Calculated properties

rubidium sodium cerium chloride (RbNa2CeCl6) (#146) | HSE06 | largest sphere-integrated Ce moment magnitude: 0.98 μ_B
In-Sn-Bi compound In2Sn3Bi2 (#58) | r²SCAN+rVV10 (remark: elastically unstable) | C11: 61.8 GPa | C12: 35.5 GPa | C13: 31.2 GPa | C22: 59.7 GPa | C23: 39.5 GPa | C33: 70.8 GPa
La2PtCuGe2 (P-6m2) | r2SCAN | absolute value of the nuclear quadrupole coupling constant of copper: 33.4 MHz | highest nuclear quadrupole resonance frequency of copper: 16.7 MHz
TlCoMnCl6 (P1) | r²SCAN+U+rVV10 | local magnetic moment on Co: -2.65 μ_B | local magnetic moment on Mn: 3.86 μ_B
Li-Pd-Pt compound LiPd6Pt (#225) | r2SCAN | imaginary dielectric function ε2 (interband only) at 0.5 eV: 156 | imaginary dielectric function ε2 (interband only) at 0.75 eV: 71 | imaginary dielectric function ε2 (interband only) at 1 eV: 48 | imaginary dielectric function ε2 (interband only) at 1.25 eV: 38 | imaginary dielectric function ε2 (interband only) at 1.5 eV: 22 | imaginary dielectric function ε2 (interband only) at 2 eV: 12
Ru (#225) | r2SCAN | volume: 13.6 Å³ per atom [measured: Ru (P63/mmc): volume 13.55 Å³/atom (diffraction)]
La3Co2Ge7 (Cmmm) | r2SCAN | volume: 20.0 Å³ per atom
Y-Au-Al compound YAuAl2 (#63) | r2SCAN | electron occupation of the 4d subshell per yttrium atom: 2.3 | centroid of the occupied Y 4d PDOS (EF = 0): -2.78 eV | electron occupation of the 5d subshell per gold atom: 9.5 | centroid of the occupied Au 5d PDOS (EF = 0): -6.11 eV | electron occupation of the 3p subshell per aluminum atom: 2.4 | centroid of the occupied Al 3p PDOS (EF = 0): -3.52 eV
Sc2CoIn (P4/mmm) | r2SCAN | real part of the relative permittivity at 633 nm: 7.4 | dielectric loss factor ε″ at 633 nm wavelength: 15
strontium cadmium bismuth antimonide (Sr2CdBiSb) (#36) | r²SCAN+rVV10 | electron occupation of the 4d subshell per cadmium atom: 10 | cadmium 4d band centre (filled states only, valence band top at zero): -9.00 eV | electron occupation of the 6s subshell per bismuth atom: 1.8 | bismuth 6s band centre (filled states only, valence band top at zero): -10.51 eV | electron occupation of the 6p subshell per bismuth atom: 4.7 | bismuth 6p band centre (filled states only, valence band top at zero): -1.67 eV
BaAgScSe3 (P21/m) | r²SCAN+rVV10 | hole eff. mass (b direction): 0.28 m_e | effective mass of holes in a direction inclined at 19° to [101]: 1.1 m_e | effective mass of holes in a direction inclined at 11° to [10−1]: 1.9 m_e
Mg-Pt-Bi compound Mg10PtBi4 (#87) | r²SCAN shifted to the HSE06 gap+SOC | refractive index extrapolated to infinite wavelength: 4.90 | ε∞: 24.0 | 589 nm refractive index: 4.26 | long-wavelength birefringence: 0.089 | birefringence value (Δn) at λ = 589 nm: 0.025 | E_onset (direct absorption, α = 1/μm): 0.24 eV